First-principles data

Compound	Space group	Case	Theory	Remark	Result	expt.
PtTe	R-3m	-	isotropic Eliashberg theory in PBEsol	-	superconducting Tc within the isotropic approximation to Eliashberg theory 0.4 K	superconducting temperature 0.57 K (by resistivity, susceptibility and heat capacity, on single crystals)
MgB8O6	P-3	-	r2SCAN	-	magnetic moment 0.0 μ_B/atom	-
BiTiSbO6	P-31c	-	HSE06	-	theoretical energy gap 3.0 eV	-
YB12	Fm-3m	wavelength: 633, thickness: 10	r2SCAN	-	colour coordinate b* -5; C* value in CIELAB colour space 5; solar absorptivity of a planar surface 52 %; visible light transmission (VLT) at 10 nm film thickness 46 %; width of the photon-energy range with indefinite permittivity 0.00 eV; difference in %R between polarizations (λ = 633 nm) 0 points	-
LaAgAl4Ge2	R-3m	-	r2SCAN	-	magnetic moment 0.0 μ_B/atom	-
RbBaAs	P63/mmc	element: Ba	PET-OMAD, harmonic (on a structure that the potential relaxed and DFT didn't)	-	minimum optical mode frequency at Γ from a machine-learning force field (MLFF, imaginary modes negative) 23 cm^-1; ML-potential frequency of the top Gamma-point phonon excluding the LO shift 123 cm^-1; lowest vibrational wavenumber among modes that double the unit cell (machine-learned force field, negative when imaginary) 13 cm^-1; wavenumber of the largest imaginary mode from a machine-learned force field (written as negative, 0 if absent) 0 cm^-1; phonon ω_max (MLIP) 148 cm^-1; mean phonon frequency ⟨ω⟩ (MLIP) 80 cm^-1	-
ZrTi2S6	P-31m	-	r2SCAN+rVV10	-	static dielectric constant 73	-
CsTaO3	Pmma	-	HSE06	-	theoretical energy gap 4.0 eV	-
ordered Sr0.5Ca0.5Cu	P-6m2	-	r2SCAN+rVV10	-	average volume per atom 28 A^3/atom	-
FrLaO2	I-42d	-	HSE06	-	magnetic moment 0.0 μ_B/atom	-
Na2PtO2	Immm	-	r2SCAN	-	mh* along the heaviest direction 10.51 m0; m*_DOS,h 6.80 m0; energy separation between the highest and second-highest valence bands at the VBM k-point 1.82 eV; smallest separation ΔE_min to the next band for near-edge hole states 1.03 eV	-
K2GaSbSe4	C2	-	r2SCAN	-	ΔEf -0.9 eV per atom	-
PrRhTl4Pb	P4/mmm	-	a learned potential, at 300 K with vibrations, on a structure that the potential relaxed and DFT didn't	-	volume at 300 K from a machine-learned potential including vibrational effects 24.89 A^3/atom	-
PbPdSi(P2O7)2	P21/m	-	r2SCAN+rVV10	-	magnetic moment 0.0 μ_B/atom	-
CsCl-type YIr	-	-	r2SCAN	-	density ρ 11.70 g/cm3; formation energy with respect to competing phases 0 meV per atom; cohesive energy 6.48 eV per atom; Fermi-level density of states 0.25 per eV per atom	-
CsIn3	I-4m2	-	r2SCAN with independent particles and r2SCAN's gap, where absorption reaches 1 per μm	by direct transitions alone, 0.18 eV above the indirect gap	E(α = 1 μm⁻¹) 0.33 eV	-
KSi2BO6	I41/a	-	r2SCAN	-	ε_inf 2.43	-
Hg3Cd3Sb4Se12	R3	-	r2SCAN	-	ΔEf -0.4 eV per atom	-
Rb2AuF	I4/mcm	-	r2SCAN+rVV10	-	magnetic moment 0.0 μ_B/atom	-
rock-salt AgBr	Fm-3m	-	r2SCAN+rVV10	-	ΔEf -0.4 eV per atom	formation enthalpy -99.5 kJ/mol (298 K)
TlBaI3	Cmcm	-	r2SCAN+rVV10	-	theoretical Eg (direct) 3.79 eV	-
AcAsO4	I41/a	-	DD-r2SCANH with spin-orbit coupling	-	theoretical energy gap 7.5 eV	-
CsOsCl3	P63/mmc	-	r2SCAN	-	average volume per atom 28 A^3/atom	-
PdSeO3	P21/m	-	HSE06+D3	-	ΔEf -0.6 eV per atom	-